Calculated properties

[GGA-PBEsol] cubic SrSnO3 [Pm-3m]: volume = 13 Å³ per atom; vs observed: SrSnO3 (Pnma): volume = 13.13 Å³/atom (diffraction)
[MACE-MPA-0 (machine-learned potential)] ordered NaTa₀.₅Nb₀.₅O₃ [No. 148]: volume = 12 Å³ per atom
[PBEsol+D3] ordered GaSe₀.₂₅S₀.₇₅ [No. 156], +0.5% equibiaxial strain in (0001) (remark: doubtful): electron effective mass = 0.51 electron masses
[r2SCAN meta-GGA] Cs2ZnBr4 [Pnma], +1% uniaxial strain along [010]: hole mass (harmonic mean over directions) = 1.160 m_e
[GGA-PBEsol] Nb2AsP [Imm2], +0.75% uniaxial strain along [001]: lattice constant a = 3.350 Å, lattice constant b = 3.394 Å, lattice constant c = 11.53 Å, density = 7.389 g/cm³, mean distance to the nearest neighbour = 2.543 Å, shortest distance from As to its first shell of neighbours = 2.588 Å
[GGA-PBE] Au₂AgSb [No. 38] (remark: doubtful): density of states within about 0.2 eV of the Fermi level = 0.318 states/eV per atom
[r²SCAN+D3(BJ)] anatase-type SnO2 [I41/amd]: theoretical band gap = 2.2 eV; vs observed: SnO2 (tetragonal, P42/mnm): band gap = 3.6 eV
[GGA-PBEsol] CaCrCl₅ [No. 15]: theoretical band gap = 0.5 eV
[MS2] SiSn [P-3m1]: density of states within about 0.4 eV of the Fermi level = 0.117 states/eV per atom
[GGA-PBE] TiWO₄ [No. 65]: lowest optical phonon at the zone centre (negative if imaginary) = 148.8 cm⁻¹
[Stillinger-Weber (force field)] Hg₆SeS₂Te₃ [No. 157]: bulk modulus = 49 GPa
[DFT-LDA] Ge₂Ga₂S₅ [No. 164]: volume = 18 Å³ per atom
[GGA-PBE] Ge₄WZrO₈ [No. 10] (remark: doubtful: it includes the strain energy of another functional's geometry): formation energy = -1.7 eV per atom
[GGA-PBEsol] CaF2 [Fm-3m], -1% biaxial strain in the (001) plane: hole mass (harmonic mean over directions) = 1.919 m_e
[PBE+D3(BJ)] Sb₂Te₃ [No. 166], -1.5% biaxial strain in (0001), no Poisson relaxation: energy relative to the unstrained cell = 4.788 meV/atom, mean in-plane stress, positive in tension = -1.642 GPa
[DFT-LDA] TiO₂-B, -1.5% equibiaxial strain in (001): energy relative to the unstrained cell = 6.643 meV/atom, mean in-plane stress, positive in tension = -6.071 GPa
[MACE-MPA-0 (machine-learned potential)] ordered Ti₀.₅Zr₀.₅N [No. 187]: formation energy = -1.7 eV per atom
[GGA-PBEsol] Ir₂ZnGa₂ [No. 139]: density of states within about 0.2 eV of the Fermi level = 0.504 states/eV per atom
[GGA-PBEsol] Nb2CAs MAX phase [P63/mmc], +1.2% biaxial strain in the (0001) plane: density of states within about 0.2 eV of the Fermi level = 0.337 states/eV per atom, energy relative to the unstrained cell = 3.739 meV/atom, mean in-plane stress, positive in tension = 3.836 GPa
[GGA-PBE] SnTiTe₄ [No. 164]: density of states within about 0.2 eV of the Fermi level = 0.488 states/eV per atom
[MACE-MPA-0 (machine-learned potential)] Cr6CdGe [Pm-3]: longitudinal speed of sound in a polycrystal = 5.838 km/s, transverse speed of sound in a polycrystal = 2.905 km/s, elastic Debye temperature = 413.9 K
[PBE+D3(BJ)] ordered ReSe₁.₅Te₀.₅ [No. 164]: formation energy = 0.0 eV per atom
[HSE06@PBE] PbHg₃Zn₂S₆ [No. 156] (remark: doubtful: the step to a band edge, which was taken from another method's bands, may not hold here): theoretical band gap = 1.0 eV
[SevenNet-l3i5 (machine-learned potential)] ordered Ba₀.₅Sr₀.₅Zr₀.₅Ti₀.₅O₃ [No. 82]: volume = 14 Å³ per atom